{"compound": "PdLu3", "space_group": "Pnma, orthorhombic", "method": "r²SCAN", "largest local moment [μ_B]": 0.05, "saturation magnetization [T]": 0.06, "magnitude of the spin polarisation of the Fermi-level density of states [%]": 3, "energy of the lowest non-ferromagnetic order relative to the ferromagnetic state [meV per magnetic atom]": 4}
{"compound": "cubic perovskite SrFeO3", "space_group": "Pm-3m", "method": "r²SCAN+U", "largest local moment [μ_B]": 3.50, "saturation magnetization [T]": 0.82, "magnitude of the spin polarisation of the Fermi-level density of states [%]": 97, "energy of the lowest non-ferromagnetic order relative to the ferromagnetic state [meV per magnetic atom]": 28, "lab value": "ordered moment = 2.7 μB (cubic perovskite, for Fe, 77 K, stoichiometric, helical order), saturation moment per atom = 0.7 μB (in a saturating field, 4 K, pulsed-field magnetization along [111])"}
{"compound": "antiperovskite ZnCo3C", "method": "GGA-PBE", "largest local moment [μ_B]": 0.38, "saturation magnetization [T]": 0.24, "magnitude of the spin polarisation of the Fermi-level density of states [%]": 68, "energy of the lowest non-ferromagnetic order relative to the ferromagnetic state [meV per magnetic atom]": 9}
{"compound": "YNi4Cu", "space_group": "P6/mmm", "method": "r²SCAN", "remark": "the magnetic order is undecided", "largest local moment [μ_B]": 0.42, "saturation magnetization [T]": 0.18, "magnitude of the spin polarisation of the Fermi-level density of states [%]": 43, "energy of the lowest non-ferromagnetic order relative to the ferromagnetic state [meV per magnetic atom]": 3}
{"compound": "IrBa2I2", "space_group": "R-3m, rhombohedral", "method": "vdW-DF3-opt2", "remark": "the magnetic order is undecided", "largest local moment [μ_B]": 0.98, "saturation magnetization [T]": 0.06, "magnitude of the spin polarisation of the Fermi-level density of states [%]": 100, "energy of the lowest non-ferromagnetic order relative to the ferromagnetic state [meV per magnetic atom]": 0.1}
{"compound": "cerium nitride (CeN)", "space_group": "Fm-3m, cubic", "method": "GGA-PBE", "largest local moment [μ_B]": 0.26, "saturation magnetization [T]": 0.11, "magnitude of the spin polarisation of the Fermi-level density of states [%]": 12, "energy of the lowest non-ferromagnetic order relative to the ferromagnetic state [meV per magnetic atom]": 2}
{"compound": "KTh2PaAs4", "space_group": "R-3m", "method": "r²SCAN", "remark": "the magnetic order is undecided", "largest local moment [μ_B]": 1.08, "saturation magnetization [T]": 0.00, "magnitude of the spin polarisation of the Fermi-level density of states [%]": 0.0, "energy of the lowest non-ferromagnetic order relative to the ferromagnetic state [meV per magnetic atom]": -0.4}
{"compound": "MgCoAs", "space_group": "Pnma", "method": "GGA-PBEsol", "remark": "the magnetic order is undecided", "largest local moment [μ_B]": 0.11, "saturation magnetization [T]": 0.00, "magnitude of the spin polarisation of the Fermi-level density of states [%]": 0.0, "energy of the lowest non-ferromagnetic order relative to the ferromagnetic state [meV per magnetic atom]": 0.0}
{"compound": "GdPt", "space_group": "Pnma", "method": "r²SCAN", "largest local moment [μ_B]": 7.08, "saturation magnetization [T]": 1.88, "magnitude of the spin polarisation of the Fermi-level density of states [%]": 9, "energy of the lowest non-ferromagnetic order relative to the ferromagnetic state [meV per magnetic atom]": 4, "lab value": "saturation moment per atom = 3.35 μB (polycrystal, 4.2 K, spontaneous magnetization)"}
{"compound": "CoCaN", "space_group": "P42/mmc, tetragonal", "method": "r²SCAN+rVV10", "largest local moment [μ_B]": 1.39, "saturation magnetization [T]": 0.00, "energy of the lowest non-ferromagnetic order relative to the ferromagnetic state [meV per magnetic atom]": -239.2}
{"compound": "TlPd2Dy5", "space_group": "I4/mcm, tetragonal", "method": "r²SCAN", "remark": "4f moments left out; the magnetic order is undecided", "largest local moment [μ_B]": 0.05, "saturation magnetization [T]": 0.04, "magnitude of the spin polarisation of the Fermi-level density of states [%]": 2}
{"compound": "O1-cobalt dioxide", "method": "r²SCAN+U", "largest local moment [μ_B]": 1.04, "saturation magnetization [T]": 0.00, "energy of the lowest non-ferromagnetic order relative to the ferromagnetic state [meV per magnetic atom]": -18}
{"compound": "NiGe2Te2Se2", "space_group": "R-3m, rhombohedral", "method": "r²SCAN", "largest local moment [μ_B]": 0.21, "saturation magnetization [T]": 0.02, "magnitude of the spin polarisation of the Fermi-level density of states [%]": 59, "energy of the lowest non-ferromagnetic order relative to the ferromagnetic state [meV per magnetic atom]": -0.2}
{"compound": "ReTiHf2", "space_group": "Fm-3m, cubic", "method": "r²SCAN+rVV10", "largest local moment [μ_B]": 1.31, "saturation magnetization [T]": 0.35, "magnitude of the spin polarisation of the Fermi-level density of states [%]": 43, "energy of the lowest non-ferromagnetic order relative to the ferromagnetic state [meV per magnetic atom]": 93}
{"compound": "CeIr2Zn2", "space_group": "I4/mmm", "method": "r²SCAN", "remark": "the magnetic order is undecided", "largest local moment [μ_B]": 0.89, "saturation magnetization [T]": 0.12, "magnitude of the spin polarisation of the Fermi-level density of states [%]": 28, "energy of the lowest non-ferromagnetic order relative to the ferromagnetic state [meV per magnetic atom]": 2}
{"compound": "CrAsP", "space_group": "C2/m, monoclinic", "method": "r²SCAN", "largest local moment [μ_B]": 1.23, "saturation magnetization [T]": 0.00, "magnitude of the spin polarisation of the Fermi-level density of states [%]": 0.0, "energy of the lowest non-ferromagnetic order relative to the ferromagnetic state [meV per magnetic atom]": -43}
{"compound": "UAcO4", "space_group": "P4/mmm, tetragonal", "method": "r²SCAN", "remark": "the magnetic order is undecided", "largest local moment [μ_B]": 0.99, "saturation magnetization [T]": 0.13, "magnitude of the spin polarisation of the Fermi-level density of states [%]": 100, "energy of the lowest non-ferromagnetic order relative to the ferromagnetic state [meV per magnetic atom]": 0.0}
{"compound": "Co3Ni6S8", "space_group": "R-3m, rhombohedral", "method": "GGA-PBE", "largest local moment [μ_B]": 0.86, "saturation magnetization [T]": 0.06, "magnitude of the spin polarisation of the Fermi-level density of states [%]": 29, "energy of the lowest non-ferromagnetic order relative to the ferromagnetic state [meV per magnetic atom]": 18}
{"compound": "LaCo2As2", "space_group": "I4/mmm", "method": "r²SCAN", "largest local moment [μ_B]": 1.03, "saturation magnetization [T]": 0.27, "magnitude of the spin polarisation of the Fermi-level density of states [%]": 4, "energy of the lowest non-ferromagnetic order relative to the ferromagnetic state [meV per magnetic atom]": 5, "lab value": "net moment = 0.176 μB/atom (with 1.98 Co atoms per formula unit, at 10 K, from the magnetisation in a field, on a polycrystal)"}
{"compound": "MoTi2Sb2", "space_group": "I4/mmm, tetragonal", "method": "r²SCAN", "remark": "the magnetic order is undecided", "largest local moment [μ_B]": 0.11, "saturation magnetization [T]": 0.02, "magnitude of the spin polarisation of the Fermi-level density of states [%]": 1, "energy of the lowest non-ferromagnetic order relative to the ferromagnetic state [meV per magnetic atom]": 0.0}
{"compound": "YGd3O6", "space_group": "R-3, rhombohedral", "method": "r²SCAN", "largest local moment [μ_B]": 6.84, "saturation magnetization [T]": 0.00, "energy of the lowest non-ferromagnetic order relative to the ferromagnetic state [meV per magnetic atom]": -4}
{"compound": "NbCeSi", "space_group": "P4/nmm, tetragonal", "method": "r²SCAN", "largest local moment [μ_B]": 1.08, "saturation magnetization [T]": 0.27, "magnitude of the spin polarisation of the Fermi-level density of states [%]": 64, "energy of the lowest non-ferromagnetic order relative to the ferromagnetic state [meV per magnetic atom]": 7}
{"compound": "Ni4SmSb", "space_group": "Cmmm, orthorhombic", "method": "r²SCAN", "remark": "4f moments left out; the magnetic order is undecided", "largest local moment [μ_B]": 0.14, "saturation magnetization [T]": 0.06, "magnitude of the spin polarisation of the Fermi-level density of states [%]": 4, "energy of the lowest non-ferromagnetic order relative to the ferromagnetic state [meV per magnetic atom]": 0.0}
{"compound": "L12 trinickel aluminide", "method": "GGA-PBE", "largest local moment [μ_B]": 0.28, "saturation magnetization [T]": 0.19, "magnitude of the spin polarisation of the Fermi-level density of states [%]": 63, "energy of the lowest non-ferromagnetic order relative to the ferromagnetic state [meV per magnetic atom]": 7, "lab value": "ordered moment = 0.075 μB (cubic Cu3Au type (L1_2), for Ni, magnetisation), saturation moment per atom = 0.0563 μB (magnetization measurement)"}